Simulation summary

Q: What does r2SCAN meta-GGA give for AuCo7 in #225?
A: The net magnetization is 1.66 μ_B/atom.

Task: estimate the r2SCAN+D3(BJ)-ATM result for Al4CO4 in #36 (ε = +2% along [010], all other strain components zero).
Answer: computed direct band gap 4.425 eV

Task: estimate the SCAN+rVV10 result for rhombohedral FeBiO3.
Answer: largest atomic spin magnetic moment 3.957 μB
In experiments on it, the ordered moment is 4.11 μB (rhombohedrally distorted perovskite, single crystal, for Fe).

Task: estimate the DFT (PBEsol) result for InLaS2 in #166.
Answer: hole eff. mass (directional harmonic avg.) 0.358 m₀, shear modulus (VRH average) 20.47 GPa, polycrystalline Young's modulus (Hill) 53.10 GPa, c11 73.63 GPa and c12 25.85 GPa

Q: What does HSE06 hybrid DFT give for Y2AsN in P4/mmm (at 2.5 GPa)?
A: The computed energy band gap is 0.00 eV.

Q: What does r2SCAN+rVV10 give for SnSc4S7 in P-3m1 (remark: without LO-TO splitting)?
A: The highest optical phonon frequency at Γ is 366 cm^-1.

Task: estimate the BEEF-vdW result for BiAsSe in C2/m (at 0.5 GPa).
Answer: atomic volume 29.1 A^3/atom

Task: estimate the PET-MAD-S 1.6 (machine-learned potential) result for VTa2CN2 in #8.
Answer: atomic volume 10.3 A^3/atom

Q: What does DFT (PBEsol) give for SnCdNa2STe3 in #8?
A: The enthalpy of formation is -0.52 eV per atom.

Q: What does r2SCAN meta-GGA give for Co6ZnGaSi4 in P6/mmm?
A: The net magnetization is 0.24 μ_B/atom.

Task: estimate the HSE06 hybrid DFT result for SnIn2MgAs4 in #121 (pressure: 1 GPa).
Answer: computed energy band gap 0.94 eV

Q: What does r2SCAN meta-GGA give for MoTi3Si2 in #164?
A: The electrical resistivity at 300 K is 54.4 μΩ-cm.

Task: estimate the r2SCAN meta-GGA result for Zn2PN3 in #36.
Answer: atomic volume 10.4 A^3/atom

Q: What does r2SCAN meta-GGA give for MgWO4 in Cmcm?
A: The enthalpy of formation is -2.60 eV per atom.
Experimentally, MgWO4 (P2/c) has a formation enthalpy of -366.3 kcal/mol (298 K).

Task: estimate the rev-vdW-DF2 result for ordered ZrSSe0.5Te0.5 in #156 (remark: without LO-TO splitting).
Answer: highest optical phonon frequency at Γ 315 cm^-1

Task: estimate the HSE06 hybrid DFT result for ordered Hf1.5Ti0.5BiP in #156.
Answer: D(E) averaged from about 0.2 eV below to about 0.2 eV above EF 0.226 states/eV per atom